Simulation summary

According to r2SCAN meta-GGA, Ba3Ir(CN)3 (space group P63/m) has an electron effective mass in the lightest direction of 0.50 m_e, an electron effective mass in the heaviest direction of 1.48 m_e, an interband spacing to the next-higher band at the electron band edge of 0.66 eV, a minimum interband spacing to the next-higher band over near-edge electron states of 0.58 eV, an energy of the lowest opposite-spin conduction state above the conduction band minimum of 0.00 eV and a smallest principal effective mass of holes of 0.86 m_e.

At the Meep, on r2SCAN+D4 level, As8Te3 (space group R-3m) shows a wire grid polarizer contrast ratio at 248 nm of 21.5 dB and a wire-grid polarizer transmittance at 248 nm of 49 %.

According to r2SCAN meta-GGA, the (10-10) surface of PaZnGa (space group P63/mmc) has a surface energy per unit area of 1.53 J m⁻².

According to r2SCAN meta-GGA, CaGeN (space group P4/nmm) (remark: without scattering by electrons; metallic, and in good metals electrons carry most of the heat; the lattice part leaves out scattering by electrons, so may be too high) has a Wiedemann–Franz electronic thermal conductivity at 300 K of 34.00 W/m·K, a κph,a (300 K, r2SCAN BTE) of 5.96 W/m·K, a r2SCAN lattice thermal conductivity κL in the b direction at 300 K from the phonon Boltzmann equation of 5.96 W/m·K, a lattice thermal conductivity along [001] at 300 K obtained by solving the BTE with r2SCAN force constants of 6.86 W/m·K, an isotope-pure κph at T = 300 K, averaged over directions (BTE, r2SCAN) of 6.52 W/m·K and a phonon thermal conductivity κph in the direction where it is highest, from the Boltzmann equation with r2SCAN at 300 K of 6.86 W/m·K.

According to HSE06 hybrid DFT, ZnTiNb2O8 (space group P2) has a computed minimum direct energy gap of 4.21 eV.

At the DFT (PBEsol) level, CaPb6Sn2 (space group Immm) shows a resistivity ρ at 300 K of 66.3 μΩ cm.

According to r2SCAN+U, BiMn2O2(PO4) (space group Pnma) has a computed minimum direct energy gap of 2.55 eV.

At the TASK level, chalcopyrite MgSiP2 (space group I-42d) shows a computed direct–fundamental bandgap difference (TASK) of 0.00 eV.

At the HSE06 hybrid DFT level, Nd2MgNiO6 (space group P21/c) (temperature: 300) shows a lattice contribution to the thermal conductivity at 300 K, maximum over all directions (Boltzmann transport, HSE06) of 6.10 W/m·K, an average isotopically pure lattice thermal conductivity at 300 K (BTE, HSE06) of 5.57 W/m·K, a four-phonon scattering fraction for heat-carrying phonons at 300 K (BTE, HSE06) of 4.5 %, a mean free path above which phonons carry half of the heat at 300 K (Boltzmann transport, HSE06) of 78.1 nm, an aa component of the lattice thermal conductivity tensor at 300 K (phonon Boltzmann equation, DFT-HSE06) of 6.07 W/m·K and a HSE06-BTE κl ∥ b at 300 K of 5.10 W/m·K.

At the HSE06, on the structure from r2SCAN+U, of the electrons alone, at long wavelengths level, Li4V7O12 (space group P21) shows a n_max − n_min of 0.622 and an index of refraction of 2.431.

At the HSE06 hybrid DFT level, KCuHfS3 (space group Cmcm) shows a computed band-gap energy of 1.62 eV. In the lab, it shows an optical gap of 1.7 eV (roughly, at an unstated temperature, by diffuse reflectance, on a powder).

According to Boltzmann equation in r2SCAN, with O's mass set to 64, CaCu2O4 (space group I41/a) (temperature: 300, mass of: O, mass: 64.0) has a coherence fraction κC/(κP + κC) at 300 K from r2SCAN BTE calculations with one element's mass modified of 3.41 %, a Γ_4ph/Γ_total of heat-carrying phonons at 300 K (r2SCAN, BTE, mass of one element changed) of 4.1 %, a κ-weighted median phonon MFP at 300 K with mass substitution on one element (Boltzmann transport, r2SCAN meta-GGA) of 45.0 nm, a BTE-calculated LTC along the a axis at 300 K using r2SCAN with one element assigned a different mass of 8.10 W/m·K, a b-direction κph at 300 K from the Peierls–Boltzmann equation at the r²SCAN level, with one element assigned a different atomic mass of 8.10 W/m·K and a κL along c at 300 K (r2SCAN BTE, mass of one atomic species changed) of 11.82 W/m·K.